optB88-vdW gives In2GaAlP3Sb (#8) (-1% (001) biaxial strain) (remark: doubtful: the gap is so narrow that the bands may be crossed or inverted) a calculated electronic band gap of 0.1 eV. HISS gives the Co-Mn compound CoMn8 (#139) (using the CoNi8 cell parameters) a calculated electronic band gap of 0.0 eV. HSE gives K2Tl3InI6 (C2) a calculated electronic band gap of 3.1 eV. r2SCAN+SOC predicts that tungsten silicide (WSi) (#129) (+1% [100] uniaxial strain) has a calculated electronic band gap of 0.0 eV. AM05 predicts that Ba2H2O2ClBr (#156) (using the Sr2H2O2ClBr cell parameters) has a calculated electronic band gap of 5.0 eV. GGA-PBEsol gives ordered Ga0.5Al0.5As (#160) (using the GaAlP2 cell parameters) (remark: doubtful: the gap is so narrow that the bands may be crossed or inverted) a calculated electronic band gap of 0.0 eV. HISS predicts that Ga3AsSb2 (#119) has a calculated electronic band gap of 0.9 eV. revM11 predicts that potassium sodium thallium iodide (KNaTl2I4) (#10) (uniaxially strained by +3% along [100], zero transverse strain) has a calculated electronic band gap of 7.7 eV. r²SCAN gives Al2BAs3 (#156) (+2% (0001) biaxial strain) a calculated electronic band gap of 0.5 eV. GGA-PBEsol gives the Mg-Ag-Sn compound MgAgSn (#216) a calculated electronic band gap of 0.0 eV. SCAN+rVV10 predicts that lithium barium calcium arsenide (Li2BaCaAs2) (#164) has a calculated electronic band gap of 1.0 eV. r2SCAN0 predicts that Sb2Se2Te (#160) (uniaxially strained by +1% along [0001], zero transverse strain) (remark: doubtful: the step to a band edge, which was taken from another method's bands, may not hold here) has a calculated electronic band gap of 0.9 eV. evGW0@r2SCAN predicts that the Sr-Li-Bi compound SrLiBi (#187) has a calculated electronic band gap of 0.9 eV. AM05 predicts that Na3TeF (#221) (at a pressure of 2 GPa) has a calculated electronic band gap of 2.5 eV. r²SCAN gives lithium oxide (#225) (+4.5% [111] uniaxial strain) a calculated electronic band gap of 5.6 eV. In the lab, unstrained Li2O (Fm-3m) shows a band gap of 8.0 eV. GGA-PBEsol gives strontium titanium vanadium oxide (SrTiV2O8) (#164) a calculated electronic band gap of 2.3 eV. LDA predicts that VCr (Pm-3m) (on the lattice of VMo) has a calculated electronic band gap of 0.0 eV. N12 predicts that the Zr-Au-Sn compound Zr6AuSn (#200) has a calculated electronic band gap of 0.0 eV. HSE gives the Y-Pd-Li-Zn compound Y6Pd2LiZn3 (#107) a calculated electronic band gap of 0.0 eV. LDA gives Bi4Te4I3Cl (#8) a calculated electronic band gap of 1.0 eV. GW (G₀W₀@r2SCAN) predicts that hafnium disulfide (#12) has a calculated electronic band gap of 2.0 eV. Measurements on HfS2 (P-3m1) find a band gap of 2.0 eV (indirect). HSE gives 4H-ZnS (P63mc) (+6.75% shear strain between [1-100] and [11-20]) a calculated electronic band gap of 3.2 eV. In experiments on unstrained ZnS (4H, P63mc), the band gap is 3.85 eV. ωB97X gives Al2NP (#26) (-2% (010) biaxial strain) a calculated electronic band gap of 6.2 eV. rev-vdW-DF2 gives TiSnSe4 (P-3m1) a calculated electronic band gap of 0.0 eV.